First-principles data

* rhombohedral BeCsBr3 (R3m, no. 160), chlorine substituting for bromine, on 1 of 27 sublattice sites: MACE-MPA-0+D3(BJ) (machine-learned potential) substitution energy -0.46 eV
* Hf5Se8 (C2/m): MACE-MPA-0 (machine-learned potential) incompressibility 53 GPa
* orthorhombic Ni3Pt3Hf2 (Pmmm, no. 47): MACE-MPA-0 (machine-learned potential) volume per atom 14.7 A^3/atom
* trigonal zinc(II) oxide (ZnO) (P3m1, no. 156), neutral oxygen vacancy defect (site 1 of 6), O-rich case, periodic cell with 36 atoms: GGA-PBEsol energy of formation 3.79 eV
* monoclinic In3Sc4YN8 (Pm, no. 6), neutral yttrium antisite on the indium site (site 2 of 3), relative to the pure elements, supercell of 32 atoms: GGA-PBEsol energy of formation -4.05 eV
* tetragonal AlLuH4F2 (I4/mmm, no. 139): mTASK (remark: doubtful) hole effective mass m_h* harmonically averaged over directions 0.890 m₀
* (100) tetragonal IrMgGe surface (P4/nmm, no. 129), 10.2 Å thick film: r²SCAN DOS within ~0.2 eV of E_F 0.366 states/eV per atom
* rhombohedral lanthanum scandate (LaScO3) (R-3, no. 148): r²SCAN volume per atom 14.4 A^3/atom [expt.: LaScO3 (Pnma): volume 13.31 Å³/atom (diffraction)]
* (100) tetragonal Ag3Zr2 surface (P4/nmm, no. 129), 3.5 Å thick film: HSE06 work function 3.74 eV
* triclinic In5ScSb2Te4 (P1, no. 1): r²SCAN volumetric mass density 6.433 g/cm^3, mean nearest-neighbour distance 2.997 Å, a 7.565 Å, lattice constant b 7.571 Å, c-axis length 7.587 Å, average distance d_avg from Sc to the 6 nearest atoms 2.993 Å
* trigonal Al2Ti8CN5 (P-3m1, no. 164), zinc substituting for aluminum, 25% Zn-doped: BEEF-vdW DOS within ~0.4 eV of E_F 0.401 states/eV per atom
* tetragonal GaInAg2Te4 (I-42m, no. 121), neutral gallium antisite on the silver site, 32-atom supercell: GGA-PBEsol theoretical electronic gap between occupied and empty levels 0.000 eV
* Heusler HfPd2Sn (Fm-3m), (110) surface, 4.6 Å film: HISS (remark: doubtful: it includes the strain energy of another functional's geometry) E_surf 1.45 J/m²
* trigonal Al3In3P2As4 (P3m1, no. 156), neutral indium antisite on the aluminum site (next to 4 P), relative to the pure elements, supercell of 48 atoms: r2SCAN+D3(BJ)-ATM energy of formation 0.48 eV
* trigonal Al2Ga2As3Sb (P3m1, no. 156), neutral antimony antisite on the arsenic site (next to 1 Al and 3 Ga), relative to the pure elements, supercell of 32 atoms: MACE-MPA-0+D3(BJ) (machine-learned potential) energy of formation 0.56 eV
* monoclinic ordered Cd0.6Hg0.4Te (Cm, no. 8), arsenic substituting for tellurium (next to 4 Cd), on 1 of 15 sublattice sites: PET-MAD-S 1.6+D3(BJ) (machine-learned potential) substitution energy 1.25 eV
* (001) orthorhombic Ti3SiC surface (Pnma, no. 62), 5.9 Å thick film: HISS work function 4.14 eV
* HfSnTe4 (Cmc21), Sb substituting for Te (site 4 of 4), 1 in 24: rVV10 substitution energy 0.67 eV
* NiAgF2 (R-3m), (11-20) surface, 4.4 Å film: GGA-PBEsol work function 4.22 eV
* (110) tetragonal Pd2ScY surface (P4/mmm, no. 123), 7.1 Å thick film: GGA-PBEsol work function 3.46 eV
* Pd4AuIn (C2/m), (100) surface, 12.6 Å film: MGGAC work function 4.50 eV
* (110) cubic AlAu2Zr surface (Fm-3m, no. 225), 4.6 Å thick film: HSEsol theoretical band gap 0.00 eV
* (10-10) hexagonal CoTi5 surface (P63/mmc, no. 194), 9.4 Å thick film: MEAM (force field) E_surf 2.54 J/m²
* trigonal Zn3PtRhIrY3 (P3, no. 143), neutral rhodium self-interstitial, relative to the pure elements, supercell of 27 atoms: HSE06 (remark: doubtful: it includes the strain energy of another functional's geometry) energy of formation 1.14 eV